DFT results

| formula | symmetry | case | functional | remark | result | measured |
|---|---|---|---|---|---|---|
| ZnNiB | #31 | - | DFT (PBEsol) | - | density of states within about 0.2 eV of the Fermi level 0.339 states/eV per atom | - |
| CoSe | P63/mmc | -3.6% uniaxial strain along [0001] | DFT (PBEsol) | doubtful | mean Fermi velocity 3.423 10⁵ m/s | - |
| ScAlSiO | #166 | - | SevenNet-l3i5 (machine-learned potential) | - | formation energy -1.4 eV/atom | - |
| LaPdBiSb | P4/nmm | - | DFT (PBE) | - | formation energy -0.8 eV/atom | - |
| In3P2As | #156 | - | MACE-MPA-0 (machine-learned potential) | - | volume 28 Å³/atom | - |
| SnO2 | #12 | - | DFT (PBE) | - | density 5.716 g/cm³; mean distance to the nearest neighbour 2.017 Å; lattice constant a 13.24 Å; lattice constant b 4.028 Å; lattice constant c 6.884 Å; β of the conventional cell 107.4 ° | SnO2 (tetragonal, P42/mnm): density = 7 g/cm³ |
| BAs | #194 | +1.5% (0001) biaxial strain | r2SCAN+rVV10 | - | lowest optical phonon at the zone centre (negative if imaginary) 27.46 cm⁻¹ | - |
| SbI3Cl8 | #2 | uniaxial strain ∥ [100]: -0.5% | PBE+D3(BJ) | - | lowest optical phonon at the zone centre (negative if imaginary) 38.31 cm⁻¹ | - |
| Mg4VN4 | P-43m | +2.4% biaxial strain in the (110) plane | DFT (PBEsol) | - | volume 13 Å³/atom | - |
| AgI | #221 | - | DFT (PBE) | - | volume 29 Å³/atom | AgI (P6mm): volume = 34.45 Å³/atom (diffraction) |
| Hf2Zr2Ti3N7 | #160 | +0.75% (0001) biaxial strain | r2SCAN+rVV10 | - | density of states within about 0.4 eV of the Fermi level 0.337 states/eV per atom | - |
| rhombohedral graphite (C) | - | R-3m starting geometry (form 1) | rev-vdW-DF2 | - | shear modulus (Hill average) 117.3 GPa; Young's modulus (Hill average) 282.8 GPa; energy relative to the P63/mmc structure 0.13 meV/atom; Poisson's ratio (Hill average) 0.206 | C (diamond, Fd-3m): shear modulus = 535.7 GPa, Young's modulus = 1141 GPa (indenter tip), Poisson's ratio = 0.069 |
| RuPtGeSi | #31 | - | SevenNet-0 (machine-learned potential) | - | volume 15 Å³/atom | - |
| Ta5V5N12 | #150 | - | r2SCAN+rVV10 | - | net magnetic moment 0.1 μB/atom | - |
| MgZn3O4 | #6 | +0.75% (010) biaxial strain | DFT (r2SCAN) | - | mean electron effective mass 0.24 m_e | - |
| beta-GaSe | - | - | PBE+D3 | - | volume 25 Å³/atom | volume = 24.13 Å³/atom (diffraction) |
| Ag2NiSn | Fm-3m | - | DFT (LDA) | - | density of states within about 0.2 eV of the Fermi level 0.563 states/eV per atom; mean Fermi velocity 5.644 10⁵ m/s | - |
| CdZnS2 | #160 | - | AM05+U | - | mean electronic relative permittivity 5.851; long-wavelength refractive index (mean over directions) 2.419 | - |
| Sr2CaCl6 | #139 | - | HSE06@PBE | - | calculated smallest direct gap 5.728 eV | - |
| Cr3B4 | Immm | +2% biaxial strain in the (001) plane | DFT (LDA) | - | volume 8 Å³/atom | unstrained Cr3B4 (Immm): volume = 8.20 Å³/atom (diffraction) |
| YAgOS | I-4m2 | at 2 GPa | DFT (LDA) | - | calculated band gap 0.0 eV | - |
| SnO | - | 2D sheet, uniaxial strain of +2.4% parallel to the shortest primitive vector | DFT (r2SCAN) | - | ionization energy 5.7 eV | - |
| rock-salt ZrN | Fm-3m | - | revPBE | - | bulk modulus 242 GPa | bulk modulus = 216 GPa (single crystal, from measured single-crystal elastic constants) |
| Bi2FeAlO6 | #12 | - | PET-OMat-S (machine-learned potential) | without LO-TO splitting | highest zone-center phonon frequency 691 cm-1 | - |
| HfPt2Se6 | #164 | - | PBE+D3(BJ) | - | lattice constant a 3.736 Å; lattice constant c 16.03 Å; density 8.936 g/cm³; mean distance to the nearest neighbour 2.568 Å; shortest distance from Hf to its first shell of neighbours 2.675 Å; longest distance from Hf to its first shell of neighbours 2.675 Å | - |
| Ga4P2AsSb | #8 | - | DFT (LDA) | doubtful: the gap is so narrow that the bands may be inverted | hole mass (harmonic mean over directions) 0.106 m_e | - |
| K4BiPO5 | #38 | - | DFT (PBE) | - | volume 23 Å³/atom | - |
| Cu2InGaSe4 | #82 | -1% (001) biaxial strain | DFT (PBE) | - | energy relative to the unstrained cell 1.146 meV/atom; mean in-plane stress, positive in tension -0.692 GPa | - |
| wurtzite CdSe | #186 | -0.75% (0001) biaxial strain | DFT (PBE) | - | energy relative to the unstrained cell 0.796 meV/atom; mean in-plane stress, positive in tension -0.581 GPa | - |
| FePd6Au | P4/mmm | +1.5% biaxial strain in the (110) plane | DFT (PBEsol) | - | calculated band gap 0.0 eV | - |
| AgWO3 | Pm-3m | - | DFT (r2SCAN) | - | density of states within about 0.2 eV of the Fermi level 0.216 states/eV per atom | - |
| HfSn3S8 | #12 | +0.5% (100) biaxial strain | MACE-MPA-0+D3(BJ) (machine-learned potential) | - | energy relative to the unstrained cell 0.588 meV/atom; mean in-plane stress, positive in tension 0.845 GPa | - |